RuIrCo (P3m1), -2.25% biaxial strain in the (0001) plane
functional: DFT-PBEsol
volume: 12.3 Å³ per atom

Bi<sub>2</sub>O<sub>2</sub>Se (I4/mmm)
functional: SevenNet-0 (machine-learned potential)
volume: 19.1 Å³ per atom
experimental value: volume = 18.49 Å³/atom (diffraction)